HfSn3Se6S2, sheet, +1.5% biaxial strain in its plane; DFT-PBEsol; computed band gap 0.29 eV
Bi2InSbTe6, 2D slab, ε_biax = +2% in plane; DFT-PBE; computed band gap 0.62 eV
YIn2AlN4 [Pm]; HSE06@PBE; computed band gap 1.83 eV
SnSi5C6 [Cm, no. 8], biaxial ε∥ = +2.4%, (001) plane; DFT (r2SCAN); computed band gap 1.38 eV
HfTaVC2 [R3m, no. 160]; DFT-PBE; computed band gap 0.00 eV
ordered Sn2.25Si0.75O4 [C222, no. 21], biaxial ε∥ = +1.5%, (001) plane; DFT (r2SCAN); computed band gap 1.78 eV
ordered Hf0.25Ti0.75Si [P21/m, no. 11], ordered P21/m structure with 30% unlike-atom pairs; WC; computed band gap 0.00 eV
ordered K0.5Li0.5TaO3 [R3, no. 146]; DFT (r2SCAN); computed band gap 3.34 eV
GeSi5 [I-4m2, no. 119]; GW (G0W0@PBE); computed band gap 1.02 eV
ZnSnO3 [C2/m, no. 12], [010] axis strained uniaxially by +2%; HSE06@PBE; computed band gap 2.50 eV; vs measured: ZnSnO3 (phase not stated): band gap = 3.5 eV (1e+20 carriers per cm³)
CuAuClI [Pmm2, no. 25]; DFT-PBEsol (remark: doubtful: the gap is so narrow that the bands may be crossed or inverted); computed band gap 0.10 eV
beta-Si3N4 [P63/m, no. 176], [0001] axis strained uniaxially by -0.5%; PBE0@PBE; computed band gap 6.53 eV; vs measured: unstrained Si3N4 (amorphous): band gap = 5.0 eV (approximate value)
MnTe [I-4m2, no. 119]; hybrid DFT (HSE06); computed band gap 2.71 eV; vs measured: MnTe (B8, P63/mmc): optical gap = 1.3 eV
orthorhombic Ba2SiO4; HSE06@PBE; computed band gap 6.60 eV
ordered Ga0.5Al1.5O3 [Cm, no. 8], biaxial ε∥ = -2%, (100) plane; DFT-PBE; computed band gap 3.85 eV; vs measured: Ga0.5Al1.5O3 (alloy, R-3c): band gap = 7.88 eV (film, XPS energy-loss onset)
RbAlO2 [Fd-3m, no. 227]; GLLB-SC; computed band gap 7.22 eV
AuGaI4 [C2/m, no. 12], under 3 GPa pressure; HSE06+D3(BJ); computed band gap 0.83 eV
Tl3AsSe3 [R3m, no. 160], biaxial ε∥ = +2%, (10-10) plane; DFT (LDA); computed band gap 0.31 eV; vs measured: unstrained Tl3AsSe3 (R3m): band gap = 1.3 eV
CuPt-ordered In0.5Al0.5P; GW (G0W0@PBE); computed band gap 2.00 eV; vs measured: In0.5Al0.5P (alloy, F-43m): smallest direct gap = 2.69 eV (film, 5 K)
Nb2Se5 [Pmmn, no. 59]; DFT-PBEsol; computed band gap 0.00 eV
ScSn2BiO6 [Imm2]; DFT-PBE; computed band gap 0.26 eV
Hf5CN4 [R-3m, no. 166], biaxial ε∥ = -3.6%, (0001) plane; WC; computed band gap 0.00 eV
GeSi2N4 [P21/m, no. 11], [010] axis strained uniaxially by -1.6%; HSE06@PBE; computed band gap 5.34 eV
ordered RuGe0.75Si0.25 [R3, no. 146]; GW (G0W0@PBE) (remark: doubtful: the step to a band edge, which was taken from another method's bands, may not hold here); computed band gap 0.26 eV
ordered Hf0.5Zr0.5O2 [P-4m2, no. 115]; DFT-PBE; computed band gap 4.29 eV
LaHg2 [P6/mmm, no. 191], biaxial ε∥ = -1%, (0001) plane; AM05; computed band gap 0.00 eV
ScBiAl2O6 [R3], +1.6% uniaxial strain along [0001]; PBE0 (remark: doubtful: the step to a band edge, which was taken from another method's bands, may not hold here); computed band gap 5.04 eV
SnSi3 [R3m]; HSE06@PBE (remark: doubtful: the step to a band edge, which was taken from another method's bands, may not hold here); computed band gap 0.65 eV
PdTe2 [P-3m1]; WC; computed band gap 0.00 eV; vs measured: band gap = 0 eV (a metal, no gap)
Ca4GeN4 [P21/c, no. 14], biaxial ε∥ = +1.5%, (010) plane; hybrid DFT (HSE06); computed band gap 2.41 eV
hcp Hf, [11-20] axis strained uniaxially by -1%; DFT-PBEsol; computed band gap 0.00 eV; vs measured: unstrained Hf (P63/mmc): band gap = 0 eV (a metal, no gap)
InF3 [R-3c]; GW (G0W0@PBE); computed band gap 7.45 eV; vs measured: band gap = 8.2 eV